DFT results

Q: What does revPBE give for ZnSiN2 (P3m1)?
A: The elastic Debye temperature θD is 639.5 K.

Task: estimate the PBE+D3(BJ) result for monoclinic SnPtS4 (P2/m, no. 10) (+2% biaxial (100) strain at constant perpendicular cell length).
Answer: total energy per atom referenced to zero strain 9.843 meV per atom and average in-plane normal stress (+ tensile, − compressive) 3.869 GPa

Q: What does GGA-PBE give for LaBiGa2O6 (P4/mmm) (remark: doubtful)?
A: The harmonic mean of the directional hole effective masses is 1.354 m0.

Task: estimate the GGA-PBEsol result for hexagonal MoN (P6_3/mmc, no. 194).
Answer: average volume per atom 9.8 Å^3/atom
As measured, MoN (P63mc) has a volume of 10.01 Å³/atom (diffraction).

Task: estimate the LDA result for zincblende ZnSe (remark: without LO-TO splitting).
Answer: top zone-centre optical mode 217 cm-1
Experimentally, ZnSe (F-43m) has a highest zone-centre phonon of 205 cm⁻¹ (zinc blende, powder, 300 K, Raman scattering).

Q: What does PBEsol0 give for 4H-Ge (P6_3/mmc, no. 194) (+3% isotropic strain within the (10-10) plane)?
A: The calculated band gap is 0.00 eV.

Q: What does r²SCAN give for Nb3ZrO8 (Cmmm) (+3.6% biaxial strain in the (010) plane) (remark: doubtful: the average over energy may be far from the value at the Fermi level itself, and can even change the other way)?
A: The DOS within ~0.4 eV of EF is 0.815 states/eV per atom.

Task: estimate the GGA-PBEsol result for hexagonal MoW2N3 (P-62c, no. 190) (-1% isotropic strain within the (11-20) plane) (remark: doubtful).
Answer: total energy per atom referenced to zero strain 5.311 meV per atom

Task: estimate the LDA result for tetragonal ordered Cd0.5Zn0.5S (P-4m2, no. 115) (at the lattice parameters of CdZnSe2).
Answer: average distance from each atom to its closest neighbor 2.464 Å and average nearest-neighbor distance at the 4-coordinate S site 2.504 Å

Q: What does r²SCAN give for SiGe3 (P3m1)?
A: The calculated min. direct gap is 0.323 eV.

Q: What does PET-OMat-S (machine-learned potential) give for orthorhombic CuCoNi2Al4 (Pmmm, no. 47) (uniaxially strained by +2% along [010])?
A: The total energy per atom referenced to zero strain is 1.123 meV per atom and the longitudinal stress in uniaxial tension (+) or compression (−) is 1.401 GPa.

Q: What does GGA-PBE give for Rh5PtB6 (R32) (remark: doubtful: it includes the strain energy of another functional's geometry)?
A: The formation energy from the elements is -0.30 eV atom⁻¹.

Task: estimate the GGA-PBE result for rhombohedral ordered AlAs0.5Sb0.5 (R3m, no. 160).
Answer: elastic stiffness c13 28.48 GPa, elastic stiffness c33 115.1 GPa and elastic stiffness c44 29.46 GPa

Q: What does PBE+D3(BJ) give for hexagonal InN (P6_3/mmc, no. 194)?
A: The isotropic shear modulus μ (Hill approximation) is 38.70 GPa, the E_VRH is 107.2 GPa, the relative energy vs. the wurtzite polymorph is 330.2 meV per atom and the Hill-averaged Poisson ratio is 0.385.

Q: What does PET-OMat-S (machine-learned potential) give for orthorhombic YHf2Ta (Pmm2, no. 25) (-1.6% isotropic strain within the (001) plane)?
A: The total energy per atom referenced to zero strain is 4.574 meV per atom and the average in-plane normal stress (+ tensile, − compressive) is -2.013 GPa.

Task: estimate the GGA-PBEsol result for tetragonal ordered Sn0.5Ge0.5Te (P4/mmm, no. 123).
Answer: formation energy from the elements -0.16 eV atom⁻¹

Task: estimate the SCAN result for hexagonal Sc2InAlO6 (P-6m2, no. 187).
Answer: formation energy from the elements -3.16 eV atom⁻¹

Task: estimate the PBE+D3(BJ) result for trigonal W2Mo2S3Se5 (P3m1, no. 156) (-1.6% isotropic strain within the (0001) plane).
Answer: total energy per atom referenced to zero strain 7.754 meV per atom and average in-plane normal stress (+ tensile, − compressive) -4.179 GPa

Task: estimate the PBE+D3(BJ) result for trigonal PbZnSSe (P3m1, no. 156).
Answer: a 3.918 Å, lattice parameter c 15.19 Å, density ρ 6.311 g/cc, average distance from each atom to its closest neighbor 2.553 Å, shortest Se–X distance (X in the first shell) 2.762 Å and longest Se bond length in the first coordination shell 2.806 Å

Task: estimate the SevenNet-l3i5 (machine-learned potential) result for Pb3Zr2HfO9 (Amm2).
Answer: average volume per atom 15.0 Å^3/atom

Task: estimate the PET-OMAD-S (machine-learned potential) result for monoclinic NbWSi4 (C2/m, no. 12) (uniaxially strained by +1.5% along [010]).
Answer: average volume per atom 14.0 Å^3/atom

Task: estimate the GGA-PBE result for cubic Co (Fm-3m, no. 225).
Answer: density of states at the Fermi level 1.240 states/eV per atom, average vF 3.709 10⁵ m/s, spin polarization ratio near the Fermi energy -74.63 %, isotropic shear modulus μ (Hill approximation) 101.9 GPa, E_VRH 263.4 GPa and elastic stiffness c11 293.3 GPa
In the lab, it shows a Young's modulus of 199.7 GPa (β (fcc), 298 K) and a C11 of 225 GPa (298 K). In the lab, Co (P63/mmc) shows a shear modulus of 75 GPa.

Q: What does GGA-PBEsol give for tetragonal Pb2TiSnO6 (P4/mmm, no. 123)?
A: The average volume per atom is 12.8 Å^3/atom.

Task: estimate the revPBE result for Fe3CoB4 (Imm2) (+1% uniaxial strain along [100], other dimensions held).
Answer: net magnetization 0.56 Bohr magnetons per atom

Q: What does GGA-PBE give for trigonal BaSi2 ([11-20], [0001] shear strain component = +3%)?
A: The DOS within ~0.2 eV of EF is 0.332 states/eV per atom, the total energy per atom referenced to zero strain is 3.403 meV per atom and the shear stress σs is 1.418 GPa.

Q: What does PET-OMat-S (machine-learned potential) give for orthorhombic InGa3As3Sb (Pmm2, no. 25)?
A: The incompressibility is 51 GPa.

Task: estimate the GGA-PBEsol result for tetragonal CaTiO3 (P4mm, no. 99) (remark: doubtful: two programs disagree under PBEsol).
Answer: static dielectric constant 43.1
In the lab, CaTiO3 (perovskite, Pnma) shows a static permittivity of 160 (ceramic, 298 K).

Q: What does GGA-PBE give for rhombohedral TiMo2Si2C5 (R3m, no. 160)?
A: The a is 3.178 Å, the lattice parameter c is 40.89 Å, the density ρ is 4.959 g/cc, the average distance from each atom to its closest neighbor is 1.946 Å, the shortest Ti–X distance (X in the first shell) is 1.982 Å and the longest Ti bond length in the first coordination shell is 2.122 Å.

Q: What does GGA-PBE give for monoclinic NbVO5 (Cm, no. 8) (-3.6% biaxial (001) strain at constant perpendicular cell length) (remark: doubtful)?
A: The harmonic mean of the directional hole effective masses is 1.981 m0.

Q: What does GGA-PBEsol give for trigonal In3AlP3As (P3m1, no. 156) (uniaxially strained by +1.5% along [0001])?
A: The harmonic mean of the directional hole effective masses is 0.135 m0, the total energy per atom referenced to zero strain is 2.027 meV per atom and the longitudinal stress in uniaxial tension (+) or compression (−) is 1.772 GPa.

Q: What does GGA-PBEsol give for trigonal ordered Hg0.5Zn0.5S (P3m1, no. 156)?
A: The frequency of the lowest Γ-point optical mode (negative values denote imaginary frequencies) is 36.91 cm-1.

Task: estimate the MACE-MPA-0 (machine-learned potential) result for hexagonal WC (P-6m2).
Answer: elastic stiffness c44 231.2 GPa, Hill-averaged Poisson ratio 0.280, speed of sound (longitudinal, polycrystalline) 7.260 km/s, transverse elastic wave velocity in the polycrystal 4.013 km/s and elastic Debye temperature θD 613.2 K
As measured, WC (P-6m2) has a C44 of 328 GPa (single crystal), a Poisson's ratio of 0.22 (hexagonal), a longitudinal speed of sound of 6.89 km/s (ultrasonic), a transverse speed of sound of 4.4 km/s (ceramic, 98.5% dense, sound velocity measurement) and a Debye temperature of 617 K (from elastic constants, per gram-atom of alloy).